Simulation summary

Within LDA, wurtzite cadmium monoxide (space group P63mc) is found to have a V/N of 15.5 Å³ per atom. In the lab, CdO (Fm-3m) shows a volume of 12.94 Å³/atom (diffraction).

rhombohedral AlGaSb2 (space group R3m) was studied in LDA, where its V/N equals 28.3 Å³ per atom.

Within Stillinger-Weber (force field), orthorhombic Cd3Se2Te2Zn (space group Cmm2) is found to have a V/N of 29.3 Å³ per atom.

Within SevenNet-0+D3(BJ) (machine-learned potential), monoclinic SSe3W2 (space group Cm) is found to have a V/N of 19.5 Å³ per atom.

monoclinic Mo2S8SnTi (space group C2/m) was studied in PBE, where its V/N equals 20.8 Å³ per atom.

SrZrGaSb (space group Amm2) was studied in PBE, where its V/N equals 27.6 Å³ per atom.

AlGaPAs (space group Pm) was studied in PBEsol, where its V/N equals 21.5 Å³ per atom.

Within PBE+D3(BJ), Ta2PdS6 (space group C2/m) is found to have a V/N of 18.7 Å³ per atom. In experiments on it, the volume is 19.25 Å³/atom (diffraction).

rhombohedral CdHgSSe (space group R3m) was studied in r²SCAN, where its V/N equals 27.5 Å³ per atom.

Within PBEsol, cubic elemental tin (Sn) (space group Fm-3m) is found to have a V/N of 26.6 Å³ per atom. When Sn (I41/amd) is measured, the volume is 27.06 Å³/atom (298 K, diffraction).

Within PET-OMAD-S (machine-learned potential), Pb2GeSn (space group Pmm2) is found to have a V/N of 34.7 Å³ per atom.

orthorhombic AuInSn8 (space group C222) was studied in SevenNet-0 (machine-learned potential) (remark: doubtful: it relaxed to a cell whose proportions differ from the given one's by over 8%), where its V/N equals 27.8 Å³ per atom.

tetragonal CoNiPd (space group I4mm) was studied in EAM (force field), where its V/N equals 12.5 Å³ per atom.

InAlPSb (space group R3m) was studied in PBEsol, where its V/N equals 27.0 Å³ per atom.

orthorhombic Ga3In2Sb5 (space group Imm2) was studied in r²SCAN, where its V/N equals 31.3 Å³ per atom.

Within MACE-MPA-0 (machine-learned potential), Ba3SrSc2Nb2O12 (space group P4mm) is found to have a V/N of 14.4 Å³ per atom.